compound  symmetry  system  method  computed min. direct gap [eV]  experiment
HfSi₃O₈  P3, No. 143  under 1.5 GPa  HSE06  6.871  -
NaLaZr2O6  Pmm2  at 3 GPa  PBE  3.695  -
InGaAl2N4  P-42m  +4.5% shear strain between [110] and [001]  PBEsol  1.830  -
BaTiO₃  P6₃/mmc, No. 194  in the unit cell of BaCoO₃  PBEsol  0.856  unstrained BaTiO3 (P4mm): smallest direct gap 3.05 eV (298 K, optical absorption)
PbSrZr₂O₆  Amm2, No. 38  -  HSE06@PBE  5.071  -
wurtzite BN  -  ε_biax = +3% in the (0001) plane, all other strains zero  GLLB-SC  10.39  BN (hexagonal (layered), P63/mmc): smallest direct gap 6.42 eV (film, 300 K, photocurrent excitation spectroscopy)
cubic LaAlO₃  -  +3% axial strain in the [110] direction  HSE06  4.641  unstrained LaAlO3 (R-3c): band gap 5.6 eV (single crystal, optical measurement)
Pb2SnTiO6  P4/mmm  -  PBE0  3.749  -
HgZn₃S₄  Cm, No. 8  -  PBE  1.090  -
GeZr2O6  C2  -  PBEsol  4.196  -
ZrSiGe₂O₈  P-1, No. 2  -  PBE  2.072  -
NbW₂ReS₈  Pmm2, No. 25  +1.6% axial strain along [001] at fixed cross-section  HSE06@PBE  1.751  -